Benchmark for CuC3N7H4 (P-1)

Volume. Experiment gives 11.46 Å³/atom (173 K, diffraction). Calculations give 10.85 Å³/atom with r²SCAN+rVV10.